Cu3In (No. 194) by r²SCAN → mean atomic volume 13.8 Å3/atom
BaZn2(BO3)2 (No. 19) by r²SCAN → mean atomic volume 12.6 Å3/atom [observed: volume = 12.63 Å³/atom (diffraction)]
SrGaSbO5 (No. 15) by r²SCAN → mean atomic volume 13.4 Å3/atom
rock-salt GaN (No. 225) by HSE → mean atomic volume 9.3 Å3/atom [observed: GaN (P63mc): volume = 11.52 Å³/atom (diffraction)]
Na2CrF4 (No. 14) by HSE → mean atomic volume 13.0 Å3/atom [observed: volume = 12.92 Å³/atom (diffraction)]
Ca3ZnO (Pm-3m) by r²SCAN → mean atomic volume 22.2 Å3/atom
CsCl-type CaCd by r²SCAN → mean atomic volume 27.8 Å3/atom
Bi4O5I2 (No. 14) by r2SCAN+rVV10 → mean atomic volume 24.3 Å3/atom [observed: Bi4O5I2 (P21): volume = 21.48 Å³/atom (diffraction)]
Ca2YSe3 (No. 164) by GGA-PBEsol → mean atomic volume 24.2 Å3/atom
Y3Pd2Zn9 (No. 71) by r²SCAN → mean atomic volume 17.4 Å3/atom
Ti5Tc3 (P4/mmm) by r²SCAN → mean atomic volume 15.6 Å3/atom
double perovskite Sr2NiUO6 by r2SCAN+U → mean atomic volume 13.6 Å3/atom
CaCd3Se4 (I-42m) by r2SCAN+rVV10 → mean atomic volume 29.9 Å3/atom
GaAl2Te3 (No. 12) by HSE → mean atomic volume 34.3 Å3/atom
orthorhombic Ca2Si by HSE → mean atomic volume 27.7 Å3/atom
Ca2Ti3O8 (C2/m) by r2SCAN+rVV10 → mean atomic volume 12.2 Å3/atom
TlFeO3 (Pnma) by r2SCAN+U → mean atomic volume 11.4 Å3/atom [observed: volume = 11.28 Å³/atom (diffraction)]
Zn2SiO4-II by HSE → mean atomic volume 11.4 Å3/atom [observed: Zn2SiO4 (R-3): volume = 12.46 Å³/atom (diffraction)]
NaZnP (No. 129) by r²SCAN → mean atomic volume 18.5 Å3/atom
MnWO4 (No. 13) by r2SCAN+rVV10 → mean atomic volume 11.3 Å3/atom [observed: volume = 11.58 Å³/atom (diffraction)]
ScPtIn (No. 189) by r²SCAN → mean atomic volume 19.4 Å3/atom
ThAsS (P4/nmm) by rev-vdW-DF2 → mean atomic volume 22.3 Å3/atom
A15 Nb3Sn by GGA-PBEsol → mean atomic volume 18.2 Å3/atom [observed: volume = 18.42 Å³/atom (diffraction)]
KNb3O8 (No. 63) by r²SCAN → mean atomic volume 15.1 Å3/atom [observed: volume = 14.91 Å³/atom (diffraction)]
AcP (No. 225) by r²SCAN → mean atomic volume 31.5 Å3/atom
Y2Ge2O7 (P43212) by r²SCAN → mean atomic volume 13.1 Å3/atom [observed: volume = 13.02 Å³/atom (diffraction)]
PtAlGe (No. 216) by r²SCAN → mean atomic volume 17.3 Å3/atom
Mg(N3)2 (No. 70) by HSE → mean atomic volume 20.2 Å3/atom
Mg(ClO4)2 (P21/c) by r2SCAN+rVV10 → mean atomic volume 12.5 Å3/atom [observed: volume = 12.82 Å³/atom (296 K, diffraction)]
MnVO4 (No. 63) by r2SCAN+U → mean atomic volume 12.0 Å3/atom
ordered In0.25Ga0.75N (No. 8) by r²SCAN → mean atomic volume 12.4 Å3/atom
MoPd7 (No. 225) by r²SCAN → mean atomic volume 14.9 Å3/atom